* Ag2HgSiTe2Se2 (space group C2): hybrid DFT (HSE06) calculated band-gap energy 1.01 eV
* GaAl3N4 (space group P63mc): DFT (r2SCAN) G 127 GPa, Young's modulus 317 GPa
* Sr2ZnAsN (space group P4/mmm): DFT (r2SCAN) calculated density 5.03 g/cm^3, formation energy with respect to competing phases 161 meV per atom, cohesive energy per atom 3.38 eV per atom, total DOS at the Fermi energy 0.16 per eV per atom
* Cd3WN4 (space group Pmn2_1): hybrid DFT (HSE06) calculated band-gap energy 2.26 eV
* InV3O9 (space group P-6c2): DFT (r2SCAN) calculated density 2.77 g/cm^3, formation energy with respect to competing phases 29 meV per atom, cohesive energy per atom 5.59 eV per atom
* monocalcium aluminate (space group P2_1/m): an estimate of Ce³⁺'s light (PBEsol ΔSCF and a learned potential's force constants) estimated Stokes shift for trivalent cerium 0.17 eV, predicted full width at half maximum of each of the two Ce³⁺ emission sub-bands at 300 K 175 meV
* FePd3 (20-21) surface (space group P-3m1): DFT (r2SCAN) work function 4.89 eV
* Ba3Ta2O8 (11-20) surface (space group R-3m): DFT (r2SCAN) specific surface energy 0.65 J/m²
* Ti4Sn11TeO32 (space group Fmmm): r2SCANh net spin moment 0.00 μ_B/atom
* NaSbTe3O12·H2O (space group P1): hybrid DFT (HSE06) calculated lowest direct bandgap 2.11 eV, bandgap calculated with spin–orbit coupling (SOC) 2.09 eV
* NiAs-type manganese(II) selenide (space group P6_3/mmc): DFT (r2SCAN) mean atomic volume 19.8 Å³ per atom [experimental value: MnSe (P63mc): volume = 24.70 Å³/atom (diffraction)]
* TiW2B4 (015) surface (space group Pmma): DFT (r2SCAN) specific surface energy 2.72 J/m²
* LiYMgSe3 (space group C2/m): HSE06 with spin-orbit coupling ΔE_g (smallest vertical gap minus band gap, HSE06 with SOC) 0.45 eV, spin–orbit lowering of the HSE06 gap E_g 0.12 eV
* Ba16Ga6O (301) surface (space group C2): DFT (r2SCAN) specific surface energy 0.36 J/m²
* βII-lithium cobalt silicate: r2SCAN+U maximum atomic magnetic moment μ_max 2.51 μ_B, magnetic polarization J 0.00 T, energetic preference for ferromagnetism over the lowest-lying alternative ordering -5 meV per magnetic atom
* Rb2BaO2 (space group R-3m): r2SCAN+rVV10 mean atomic volume 25.0 Å³ per atom